Calculated properties

V$_4$NbZr in F-43m
functional: MACE-MPA-0 (machine-learned potential)
remark: without LO-TO splitting
ω$_{max}$(Γ): 203 cm⁻¹

SnGe$_2$O$_6$ in P-31m
functional: rigid-ion Morse (force field)
elastic stiffness constant C$_{44}$: 136.3 GPa
VRH Poisson's ratio: 0.259
isotropic aggregate V$_P$: 8.057 km s⁻¹
S-wave velocity of the polycrystalline material: 4.595 km s⁻¹
Debye temperature derived from elastic moduli: 699.6 K

Al$_3$Ga$_2$Ta in P-4m2
functional: r2SCAN
mean atomic volume: 17 A^3/atom

Ge2Si in Imm2, -4.5% uniaxial strain along [001]
functional: Tersoff (force field)
mean atomic volume: 21 A^3/atom

VInCaF$_6$ in P312
functional: r2SCANh
mean atomic volume: 18 A^3/atom

bismuthinite (Bi2S3) in Pnma, -1.6% uniaxial strain along [001]
functional: rVV10
mean atomic volume: 26 A^3/atom
lab value: unstrained Bi2S3 (Pnma): volume 24.91 Å³/atom (diffraction)

Rb2In2PbSn in P4mm
functional: MACE-MPA-0 (machine-learned potential)
lowest Γ-point phonon frequency excluding acoustic modes (imaginary reported as negative): 41.36 cm⁻¹

BaB$_2$SiSe$_6$ in P1
functional: r2SCAN
electron effective mass m*: 0.52 m_e

InAl$_2$P$_3$ in P6$_3$22, -3.6% isotropic strain within the (10-10) plane
functional: PET-OMAD-S (machine-learned potential)
mean atomic volume: 17 A^3/atom

Ag$_3$Zr$_2$Ge in Pmm2, in the unit cell of Zr$_2$Zn$_3$Ge
functional: r2SCAN
mean density of states in a window of roughly ±0.2 eV centred on E$_F$: 0.604 states/eV per atom

AuRu$_2$Y$_3$ in P4/mmm
functional: PBEsol+DMFT
largest long-lived d-shell local moment in the paramagnetic state: 0.083 Bohr magnetons
largest instantaneous d-shell magnetic moment: 1.454 Bohr magnetons
quasiparticle mass enhancement: 1.083

FrAsN2 in Fd-3m
functional: PBEsol
compression modulus: 106 GPa

Cd$_2$Si$_3$GeO$_{10}$ in P-1
functional: r2SCAN
mass per unit volume: 5.409 g/cc
avg. NN distance r$_{NN}$: 1.731 Å
cell length a: 5.253 Å
b: 5.339 Å
c-axis lattice parameter: 6.735 Å
mean bond length between the Cd site and its 7 nearest neighbours: 2.371 Å

WGe in P213, -1.5% uniaxial strain along [111]
functional: r2SCAN
lowest Γ-point phonon frequency excluding acoustic modes (imaginary reported as negative): 83.41 cm⁻¹

CdHgSTe in Pmm2, -0.8% biaxial strain in the (001) plane
functional: PBEsol
lowest Γ-point phonon frequency excluding acoustic modes (imaginary reported as negative): 12.12 cm⁻¹

RbClF in I4/mmm
functional: PBEsol
average ε$_∞$: 2.679
orientationally averaged refractive index in the long-wavelength limit: 1.637
birefringence (n$_e$ − n$_o$): 0.449

AlScMgS$_4$ in Imma
functional: r2SCAN
mass per unit volume: 2.665 g/cc
avg. NN distance r$_{NN}$: 2.361 Å
cell length a: 7.320 Å
b: 7.351 Å
c-axis lattice parameter: 10.40 Å
mean bond length between the Al site and its 4 nearest neighbours: 2.285 Å

GaMn$_2$Ti in Fm-3m, +1.2% isotropic strain within the (001) plane
functional: PBEsol
remark: doubtful
lowest Γ-point phonon frequency excluding acoustic modes (imaginary reported as negative): 208.1 cm⁻¹

ruthenium sesquisilicide in P-3m1
functional: revTPSS
formation enthalpy: -0.4 eV atom⁻¹

silver gallium selenide in P-4m2, uniaxial strain ε = +2.4% along [110]
functional: WC
mean atomic volume: 25 A^3/atom
lab value: unstrained AgGaSe2 (I-42d): volume 24.42 Å³/atom (diffraction)

In$_2$AuNb in P4/mmm
functional: r2SCAN
mass per unit volume: 11.18 g/cc
avg. NN distance r$_{NN}$: 2.976 Å
cell length a: 4.368 Å
c-axis lattice parameter: 4.045 Å
mean bond length between the Au site and its 12 nearest neighbours: 3.014 Å

Sc2RuCu2 in I4/mmm
functional: HSE06
mean density of states in a window of roughly ±0.2 eV centred on E$_F$: 0.351 states/eV per atom

Ti4CoPd in Cmmm
functional: HSE06
calculated band-gap energy: 0.0 eV

Au3O in P-31m
functional: r2SCAN-L
mean density of states in a window of roughly ±0.2 eV centred on E$_F$: 0.255 states/eV per atom